DFT results

r2SCAN+D3(BJ)-ATM+SOC run on monoclinic Ca4LaB3O10 (#8), at 2.5 GPa finished: calculated smallest valence-to-conduction band gap at the same k-point = 5.077 eV
HSE06 hybrid DFT run on orthorhombic Ga4AlP2N2Sb (#44) finished: calculated E_gap = 0.0 eV
DFT (PBEsol) run on Ta2GaC MAX phase (#194) finished: room-temperature resistivity = 18 μΩ cm
r2SCAN meta-GGA run on Al2InGa2As5 (Cm), +1.2% biaxial strain in the (010) plane finished: V/N = 24 Å³/atom
SevenNet-0 (machine-learned potential) run on cubic trichromium silicide (Cr3Si) (#225), +0.8% [001] uniaxial strain finished: strain energy = 0.232 meV atom⁻¹, axial stress under uniaxial loading (tensile positive) = 0.816 GPa
r2SCAN meta-GGA run on trigonal CaLa2Te3 (#164), [0001], [1-100] shear strain component = +5.4% finished: average DOS within approximately ±0.2 eV of the Fermi level = 0.444 states/eV per atom, strain energy = 13.07 meV atom⁻¹, shearing stress = 2.332 GPa
GW (G0W0 from PBEsol) run on tetragonal Ba2GaO3Cl (#129) finished: calculated E_gap = 3.3 eV
DFT (PBEsol) run on tetragonal Mg8In (#139) finished: average DOS within approximately ±0.2 eV of the Fermi level = 0.397 states/eV per atom, modulus of rigidity (Hill average) = 19.86 GPa, Young's modulus (Voigt–Reuss–Hill average) = 51.06 GPa, elastic constant C11 = 66.73 GPa, elastic constant C12 = 21.44 GPa, elastic constant C13 = 30.93 GPa
DFT (PBEsol) run on tetragonal HfZrN2O (#107) finished: total (electronic + ionic) dielectric constant = 14
PET-OMat-S (machine-learned potential) run on hexagonal ScCu2Al3 (#191) finished: modulus of rigidity (Hill average) = 67.01 GPa, Young's modulus (Voigt–Reuss–Hill average) = 163.7 GPa, elastic constant C11 = 170.7 GPa, elastic constant C12 = 48.37 GPa, elastic constant C13 = 58.23 GPa, elastic constant C33 = 217.7 GPa
r2SCAN meta-GGA run on hexagonal Nb4B2SnAs (#187) finished: unit cell dimension a = 3.349 angstrom, unit-cell edge length c = 12.92 angstrom, density = 7.764 g/cc, average distance from each atom to its closest neighbor = 2.407 angstrom
r2SCAN meta-GGA run on rhombohedral Zr3VC2N2 (#166) (remark: not the ground state; doubtful) finished: V/N = 12 Å³/atom
DFT (PBEsol) run on cubic MgYAuGa (#216), +2% [110] uniaxial strain (remark: without LO-TO splitting) finished: highest Γ-point phonon frequency = 219 cm-1
AK13 run on SnPbSSe (Cm) finished: conduction-band effective mass = 0.24 m_0
HSE06+BSE run on rhombohedral RbLi2YCl6 (#148), at 6 GPa finished: binding energy E_b of the lowest-energy direct exciton = 1.587 eV, lowest bright exciton energy = 5.349 eV, 589 nm refractive index with excitonic contributions included = 1.846
PET-MAD-S 1.6 (machine-learned potential) run on WC-type molybdenum mononitride (#187), [1-100], [11-20] shear strain component = +0.75% finished: minimum optical phonon frequency ω_min at the Γ point (imaginary modes negative) = 304.5 cm-1
r2SCAN meta-GGA run on tetragonal WMoSn (#139), at 4.5 GPa finished: change in cell volume = -2.400 %
AM05 run on hexagonal ScZrN (#187) finished: average DOS within approximately ±0.2 eV of the Fermi level = 0.368 states/eV per atom
DFT (PBEsol) run on orthorhombic ordered SnS1.5Se0.5 (#46) finished: V/N = 24 Å³/atom
rVV10 run on trigonal ZrNb2Te6 (#162) finished: density = 6.671 g/cc, average distance from each atom to its closest neighbor = 2.862 angstrom, unit cell dimension a = 6.613 angstrom, unit-cell edge length c = 6.853 angstrom, avg. NN distance at the Nb site (6 neighbors) = 2.857 angstrom
r2SCAN meta-GGA run on In2MnZnF6 (Fm-3m), +2% biaxial strain in the (110) plane, other dimensions held (remark: without LO-TO splitting) finished: highest Γ-point phonon frequency = 442 cm-1
SevenNet-l3i5 (machine-learned potential) run on L10 NiFe (P4/mmm), +1% biaxial strain in the (110) plane finished: minimum optical phonon frequency ω_min at the Γ point (imaginary modes negative) = 172.0 cm-1
r2SCAN+D3(BJ) run on rhombohedral Y5C (#166), in the La5C lattice (remark: without LO-TO splitting) finished: highest Γ-point phonon frequency = 365 cm-1
HSE06 hybrid DFT run on hexagonal Mn3Ge (#194), -1.5% [0001] uniaxial strain finished: minimum optical phonon frequency ω_min at the Γ point (imaginary modes negative) = 91.60 cm-1
DFT (PBEsol) run on rhombohedral ordered CoPSe0.25S0.75 (#146), +2.4% equibiaxial strain in (10-10) (remark: doubtful) finished: total (electronic + ionic) dielectric constant = 29
PET-OMAD-S (machine-learned potential) run on zircon-type hafnium orthosilicate, at 20 GPa finished: V/N = 10 Å³/atom; vs measured: HfSiO4 (I41/amd) at ambient pressure: volume 10.73 Å³/atom (diffraction)
SevenNet-l3i5 (machine-learned potential) run on monoclinic Na2HOCl (#11) finished: formation enthalpy = -1.5 eV per atom
HSE06 hybrid DFT run on Sr4PbSe5 (I4/m) finished: calculated E_gap = 2.7 eV
EAM (force field) run on WPt2 (Immm), +1% biaxial strain in the (001) plane finished: strain energy = 2.321 meV atom⁻¹, avg. in-plane stress (+ = tension) = 2.281 GPa
DFT (PBEsol) run on monoclinic Pb6SSe5 (#12), +1% (100) biaxial strain, out-of-plane dimension fixed finished: calculated smallest valence-to-conduction band gap at the same k-point = 0.240 eV
sX-LDA run on wurtzite gallium(III) phosphide (#186), +0.5% equibiaxial strain in (11-20) finished: calculated E_gap = 1.8 eV; vs measured: GaP (P63mc): band gap 2.19 eV (nanostructure, film, 10 K, photoluminescence excitation)
DFT (PBEsol) run on cubic Fr2MoCuI6 (#225), at 1.5 GPa (remark: not the ground state) finished: V/N = 34 Å³/atom